First-principles data

HSE06 run on GaLiSSe (I212121, No. 24), (001)-plane biaxial strain: +1.5% (remark: without LO-TO splitting) finished: highest Γ-point phonon frequency = 344 1/cm
PBEsol run on MnNi2Pt9 (P-3m1) finished: E_form = -0.14 eV/atom
PBEsol run on BaO6SrZr2 (I-42m, No. 121) finished: effective mass of electrons = 0.71 m_0
r2SCAN run on Ba2Se2S (P-1) finished: E_form = -1.84 eV/atom
PBEsol run on Au5Sc (F-43m, No. 216), fixed YAu5 cell finished: average distance from each atom to its closest neighbor = 2.872 angstrom, ⟨dNN⟩ (Sc site, 16-fold coordination) = 3.222 angstrom
evGW0@r2SCAN run on As2B3Sb (P3m1, No. 156), (10-10)-plane biaxial strain: -0.75% finished: calculated minimum direct band gap = 2.391 eV
LAK run on Ni2CuAl (P4/mmm) finished: E_form = -0.31 eV/atom; vs measured: Ni2CuAl (alloy, Pm-3m): formation enthalpy -155.6 kJ/mol (high-temperature direct reaction calorimetry)
LDA run on Cd2MgS3 (P3m1, No. 156), -3% (0001) biaxial strain, out-of-plane dimension fixed finished: energy relative to the unstrained structure = 21.50 meV/atom, avg. in-plane stress (+ = tension) = -5.222 GPa
PBEsol run on Li2MoOF5 (Cm) finished: magnetization M = 0.11 Bohr magnetons per atom
PBEsol run on HfN2OTi (I4mm, No. 107) finished: elastic stiffness constant C33 = 269.2 GPa, elastic stiffness constant C44 = 22.36 GPa, Poisson's ratio (Voigt–Reuss–Hill average) = 0.382, polycrystalline longitudinal sound velocity = 6.266 km s⁻¹, S-wave velocity of the polycrystalline material = 2.743 km s⁻¹, ΘD (elastic) = 369.7 K
HSE06 run on Mg3Mn3Se4Te2 (P3m1), +1% biaxial strain in the (0001) plane (remark: not the ground state) finished: highest spin moment of any atom = 4.621 μB, energy relative to the unstrained structure = 1.394 meV/atom, avg. in-plane stress (+ = tension) = 0.774 GPa
PET-MAD-S 1.6 (machine-learned potential) run on CaF6K2Na (Fm-3m, No. 225), at a pressure of 6 GPa finished: lowest Γ-point phonon frequency excluding acoustic modes (imaginary reported as negative) = -95.31 1/cm
PET-OMAD-S (machine-learned potential) run on Mg2Zn3S4Se (R3m) (remark: without LO-TO splitting) finished: highest Γ-point phonon frequency = 399 1/cm
r2SCAN run on AuIn3As2Te2 (P-4m2), on the lattice of AgIn3As2Te2 (remark: without LO-TO splitting) finished: highest Γ-point phonon frequency = 206 1/cm
PET-MAD-S 1.6 (machine-learned potential) run on CsLuSeTe (R3m, No. 160) finished: lowest Γ-point phonon frequency excluding acoustic modes (imaginary reported as negative) = 51.04 1/cm, average lattice thermal conductivity at 300 K = 1.927 W/(m·K), 300 K lattice thermal conductivity (LTC) transverse to the c axis = 2.321 W/(m·K), c-axis component of the lattice thermal conductivity tensor at 300 K = 1.138 W/(m·K), lattice thermal conductivity (κxx + κyy + κzz)/3 at 300 K with one isotope per element = 1.942 W/(m·K)
PET-OMAD-S+D3(BJ) (machine-learned potential) run on S2Se4SiSn2 (P3m1, No. 156), fixed Sn2GeS2Se4 cell (remark: doubtful: it relaxed to a cell whose proportions differ from the given one's by over 8%) finished: lowest Γ-point phonon frequency excluding acoustic modes (imaginary reported as negative) = 29.49 1/cm
PBEsol run on Al2B5N6P (R3m, No. 160), (0001)-plane biaxial strain: +1.5% (remark: without LO-TO splitting) finished: highest Γ-point phonon frequency = 1173 1/cm
LDA run on C54 titanium disilicide, -1.2% uniaxial deformation along [100] finished: calculated energy gap = 0.00 eV; vs measured: unstrained TiSi2 (Fddd): band gap 0 eV (a metal, no gap)
PET-OMat-S (machine-learned potential) run on Ag2CdTe4Ti (I-42m, No. 121) (remark: without LO-TO splitting) finished: highest Γ-point phonon frequency = 265 1/cm
PBEsol run on CdLi2SSeSiTe2 (Cm, No. 8) (remark: doubtful) finished: effective mass of electrons = 0.26 m_0
HSE06 run on GeLaZr (P4/nmm, No. 129) finished: E_form = -0.74 eV/atom
PBEsol run on F3Na3O3Te (R3, No. 146) finished: calculated minimum direct band gap = 2.620 eV
r2SCAN run on AgBSeS (Cc) finished: mean bond length at the S site for 2-fold coordination = 1.914 angstrom, mean bond length at the Se site for 2-fold coordination = 2.079 angstrom
PBEsol run on NiPbZr2 (P21/m, No. 11) finished: compression modulus = 116 GPa
vdW-DF3-opt2 run on In4Ga2P3As3 (P3m1) finished: cell volume per atom = 25.6 Å^3/atom
PBEsol run on La2InSi (P4/mmm) finished: ΘD (elastic) = 240.3 K
MACE-MPA-0 (machine-learned potential) run on SrMgAsBr (P4/nmm) (remark: without LO-TO splitting) finished: highest Γ-point phonon frequency = 237 1/cm
PBEsol+SOC run on As2CoLaNi (I-4m2, No. 119), -2% uniaxial deformation along [001] finished: magnetization M = 0.10 Bohr magnetons per atom
PBEsol run on P3PbSbSn2Zn (P1, No. 1), +1% (100) biaxial strain, out-of-plane dimension fixed finished: energy relative to the unstrained structure = 1.632 meV/atom, avg. in-plane stress (+ = tension) = 0.956 GPa
PET-OMat-S (machine-learned potential) run on FeMnSnV (F-43m, No. 216) finished: cell volume per atom = 13.3 Å^3/atom
LDA run on GeSiTi2Y2 (Imma, No. 74) finished: density of states within about 0.4 eV of the Fermi energy = 1.091 states/eV per atom
rev-vdW-DF2 run on Ge2Si2VW (P4mm, No. 99) (remark: doubtful: it includes the strain energy of another functional's geometry) finished: E_form = -0.09 eV/atom